DFT results

With HSE06+D3, we obtain for Tl2LuYO4 (P2/m, No. 10) a volume of 16.3 Å³ per atom. With DFT (r2SCAN), we obtain for ZnBe2N2 (R3m, No. 160) a volume of 8.2 Å³ per atom. Measurements on MgPd (Pm-3m) find a volume of 15.78 Å³/atom (diffraction). With DFT (r2SCAN), we obtain for MgPd (P4/mmm) (no spin) a volume of 15.7 Å³ per atom. Calculations on PdPtTe3 (R-3m, No. 166) with vdW-DF3-opt2 yield a volume of 23.9 Å³ per atom. Calculations on Mn3Cl2 (P-3m1, No. 164) with DFT (r2SCAN) yield a volume of 20.3 Å³ per atom. Calculations on ZnTaO3F (Amm2, No. 38) with DFT (r2SCAN) yield a volume of 11.5 Å³ per atom. With r2SCAN+rVV10, we obtain for Tl2Cu2SiTe4 (Ibam, No. 72) a volume of 27.7 Å³ per atom. Calculations on Ba2AlOsO6 (Fm-3m, No. 225) with DFT (r2SCAN) yield a volume of 12.4 Å³ per atom. With r2SCAN+rVV10, we obtain for Pb2ZnF6 (Aea2, No. 41) a volume of 13.8 Å³ per atom. Calculations on RbY2SbSe2 (P-3m1) with DFT (r2SCAN) yield a volume of 30.7 Å³ per atom. With r2SCAN+U, we obtain for Fe3CrO6 (Pc, No. 7) a volume of 10.0 Å³ per atom. Calculations on KAlTe2 (I4/mcm, No. 140) with DFT (PBE) yield a volume of 33.6 Å³ per atom. When NaNiO2 (C2/m) is measured, the volume is 9.98 Å³/atom (diffraction). With r2SCAN+U, we obtain for O'3-NaNiO2 (C2/m) a volume of 9.8 Å³ per atom. Measurements on HgCr2O4 (Fd-3m) find a volume of 11.53 Å³/atom (293 K, diffraction). With hybrid DFT (HSE06), we obtain for spinel HgCr2O4 a volume of 11.6 Å³ per atom. Calculations on ZrTi2N3I3 (Pmmn, No. 59) with DFT (PBE) yield a volume of 25.1 Å³ per atom. Calculations on BaCo3O4 (P2/m, No. 10) with r2SCAN+U yield a volume of 12.3 Å³ per atom.